Computed values

Q: What does rVV10 give for HfRePtSe6 (space group P3m1)?
A: The E_form is -0.5 eV atom⁻¹.

Q: What does RPA@r2SCAN give for Hf2RhPt3 (space group P4mm, no. 99)?
A: The E_form is -0.9 eV atom⁻¹.

Experimentally, CuSbS2 (Pnma) has a formation enthalpy of -126.9 kJ/mol, or -0.3288 eV/atom (powder, 298 K, EMF with a Cu+ solid electrolyte).
Q: What does mBEEF give for chalcostibite CuSbS2 (space group Pnma) (remark: doubtful: it includes the strain energy of another functional's geometry)?
A: The E_form is -0.2 eV atom⁻¹.

Q: What does r2SCAN+rVV10 give for Pt3PdSi2 (space group Cm)?
A: The E_form is -0.7 eV atom⁻¹.

When RuSi2 (phase not stated) is measured, the formation enthalpy is -16 kcal/mol (298 K).
Q: What does SevenNet-0 (machine-learned potential) give for RuSi2 (space group I4/mcm)?
A: The E_form is -0.4 eV atom⁻¹.

Q: What does r2SCAN+D3(BJ)-ATM+SOC give for Ba4PBr5 (space group Immm) (remark: doubtful: it includes the strain energy of another functional's geometry)?
A: The E_form is -2.4 eV atom⁻¹.

Q: What does AM05 give for La2ZnHg5Si2 (space group Amm2) (remark: doubtful: it includes the strain energy of another functional's geometry)?
A: The E_form is -0.4 eV atom⁻¹.

Task: estimate the LDA result for LuZrTi4Co6 (space group I4/mmm, no. 139) (remark: doubtful: it includes the strain energy of another functional's geometry).
Answer: E_form -0.3 eV atom⁻¹

Q: What does rev-vdW-DF2 give for B6C (space group R-3m, no. 166)?
A: The E_form is -0.1 eV atom⁻¹.

Task: estimate the r2SCAN result for Au2GaAlO4 (space group Pmma, no. 51).
Answer: E_form -1.7 eV atom⁻¹

Q: What does r2SCAN give for zircon LuVO4?
A: The E_form is -3.3 eV atom⁻¹.

Task: estimate the r2SCAN+SOC result for Ba4Hg (space group I4/m, no. 87).
Answer: E_form -0.3 eV atom⁻¹

Q: What does r2SCAN+SOC give for La4AuGa (space group P4/mmm, no. 123)?
A: The E_form is -0.5 eV atom⁻¹.

Q: What does HSE06 give for ScCuSSe (space group C2/m, no. 12)?
A: The E_form is -1.4 eV atom⁻¹.

Task: estimate the r2SCAN result for NbCuSn (space group P63/mmc).
Answer: E_form 0.0 eV atom⁻¹

Q: What does SG4 give for RbYSe2 (space group R3m)?
A: The E_form is -1.7 eV atom⁻¹.

Task: estimate the r2SCAN result for LaZn3 (space group P63/mmc).
Answer: E_form -0.3 eV atom⁻¹

Task: estimate the PBEsol result for ZrNbAl2Ga2 (space group Imm2, no. 44).
Answer: E_form -0.4 eV atom⁻¹

Q: What does PBEsol give for Rb3KH4 (space group Cmmm, no. 65)?
A: The E_form is -0.2 eV atom⁻¹.

Task: estimate the PET-OMAD-S (machine-learned potential) result for AuCu2Zn (space group P4/mmm).
Answer: E_form -0.1 eV atom⁻¹

Q: What does HSE06+D3(BJ) give for TeSe3O8 (space group Pm)?
A: The E_form is -0.7 eV atom⁻¹.

Q: What does r2SCAN give for Cs5HBr2F2 (space group C2/m, no. 12)?
A: The E_form is -2.0 eV atom⁻¹.

Task: estimate the PBEsol result for Sc2InAlN4 (space group R-3m).
Answer: E_form -1.3 eV atom⁻¹

Q: What does HSE06 give for CrNiF6 (space group R-3, no. 148)?
A: The E_form is -2.6 eV atom⁻¹.